Calculated properties

| crystal | symmetry | system | measured | method | remark | result |
|---|---|---|---|---|---|---|
| orthorhombic Ba2OCl2 | Cmmm | - | - | HSE06@PBE | - | calculated direct band gap 4.716 eV |
| wurtzite ZnO | P63mc | - | band gap 3.3 eV (hexagonal) | GW (G₀W₀@PBE) | - | calculated direct band gap 1.770 eV |
| monoclinic AuAlCl4 | C2/m | pressure: 2 GPa | - | PBE+D3(BJ) | - | unit-cell edge length a 11.13 angstrom; unit-cell parameter b 3.401 angstrom; cell length c 6.862 angstrom; density 4.819 g/cm³; average distance from each atom to its closest neighbor 2.381 angstrom; shortest Al nearest-neighbour distance 2.294 angstrom |
| cubic HfPt5 | F-43m | pressure: 10 GPa | - | rSCAN | - | near-Fermi-level density of states (DOS, window half-width ≈ 0.2 eV) 0.476 states/eV per atom |
| B2NP | Ima2 | - | - | PBE | - | calculated band-gap energy 0.31 eV |
| rhombohedral K2SrCo2F8 | R-3m | - | - | r2SCAN | - | largest local spin magnetic moment μ_spin 2.700 μB |
| Cu2InGaO4 | Pnnm | +2% biaxial strain in the (100) plane | - | PBE0 | - | calculated direct band gap 2.386 eV |
| tetragonal TiYAl2O6 | P4/mmm | pressure: 20 GPa | - | PBEsol | - | magnetization M 0.10 μB per atom |
| trigonal AuInSe2 | P3m1 | - | - | MACE-MPA-0 (machine-learned potential) | without LO-TO splitting | highest-frequency Γ mode without LO–TO splitting 183 cm^-1 |
| AlBN2 | P3m1 | at 16 GPa | - | PBE0@PBE | - | calculated band-gap energy 6.10 eV |
| tetragonal ordered KBr0.5I0.5 | P4/mmm | - | - | GW (G₀W₀@PBE) | - | calculated direct band gap 5.295 eV |
| tetragonal Sr2HfNbO6 | I4/m | - | - | r2SCAN | - | unit-cell edge length a 5.709 angstrom; cell length c 8.197 angstrom; density 6.745 g/cm³; average distance from each atom to its closest neighbor 2.156 angstrom; shortest Hf nearest-neighbour distance 2.067 angstrom; maximum first-shell bond length around hafnium 2.067 angstrom |
| trigonal ordered Cd0.25Zn0.75S | P3m1 | -1.2% uniaxial strain parallel to [1-100] | - | Stillinger-Weber (force field) | - | strain energy 0.849 meV per atom; uniaxial stress (tension positive) -1.040 GPa |
| R8 Ge | R-3 | - | Ge (Fd-3m): volume 22.64 Å³/atom (298 K, diffraction) | Tersoff (force field) | - | average volume per atom 20.9 Å3/atom |
| rhombohedral ordered Sn0.3Si0.7 | R3m | (0001) in-plane biaxial strain of -2.4% | - | r2SCAN+rVV10 | - | strain energy 15.63 meV per atom; average in-plane stress (tensile positive) -4.444 GPa |
| trigonal IrCo2 | P-3m1 | +2.4% uniaxial strain parallel to [0001] | - | LDA | not the ground state | magnetization M 0.98 μB per atom |
| CdHgPBr | Pmm2 | at 8 GPa | - | WC | - | calculated direct band gap 1.528 eV |
| monoclinic SnSi11 | Cm | +3% biaxial strain parallel to (001), zero out-of-plane strain | - | rSCAN | - | calculated direct band gap 0.614 eV |
| cubic Sn5C3 | P-43m | - | - | LDA | without LO-TO splitting | highest-frequency Γ mode without LO–TO splitting 498 cm^-1 |
| bcc Ni | - | - | Ni (Fm-3m): volume 10.94 Å³/atom (diffraction) | ADP (force field) | - | average volume per atom 10.6 Å3/atom |
| trigonal ordered Sc0.5Al0.5N | P3m1 | - | - | PBE | - | Hill shear modulus 65.06 GPa; isotropic Young's modulus in the Voigt–Reuss–Hill (VRH) scheme 171.5 GPa; C11 261.2 GPa; C12 113.0 GPa; C13 120.1 GPa |
| orthorhombic ordered AlP0.8As0.2 | Imm2 | - | - | PBEsol | - | unit-cell edge length a 3.900 angstrom; unit-cell parameter b 19.49 angstrom; cell length c 5.507 angstrom; density 2.648 g/cm³; average distance from each atom to its closest neighbor 2.376 angstrom; shortest As nearest-neighbour distance 2.433 angstrom |
| TaS2 | - | sheet | - | PW91 | - | vacuum work function 5.15 eV |
| rhombohedral ScInGa2O6 | R3 | +4.5% shear, axes [1-100] and [11-20] | - | PBEsol | - | electron effective mass 0.29 m0 |